According to MACE-MPA-0 (machine-learned potential), rock-salt BaTe in Fm-3m (+3.6% uniaxial strain along [001]) has a volume of 45.6 Å^3/atom. In experiments on unstrained BaTe (Fm-3m), the volume is 42.62 Å³/atom (diffraction).

According to DFT-PBEsol, RuAl2Co in Fm-3m, cubic has a volume of 12.3 Å^3/atom.